Computed values

C12H6Se6 in C2/c, No. 15 (at a pressure of 8 GPa) was studied in HSE06+D3(BJ) (remark: doubtful: the cell isn't fully relaxed), where its calculated band gap equals 1.0 eV.
Within HSE06, Na4MgSi2Se6 in C2, No. 5 (-1% [100] uniaxial strain) is found to have a calculated band gap of 3.8 eV. In experiments on unstrained Na4MgSi2Se6 (monoclinic, C2), the band gap is 2.85 eV.
Ga2Al3P5 in Cm (+0.75% uniaxial strain along [100]) was studied in r2SCAN, where its calculated band gap equals 1.9 eV.
Within evGW0@r2SCAN, MnCN2 in P63/mmc, No. 194 (remark: not the ground state) is found to have a calculated band gap of 3.6 eV. Experimentally, MnCN2 (R-3m) has a band gap of 3.4 eV (powder, 295 K, N K-edge X-ray emission and absorption).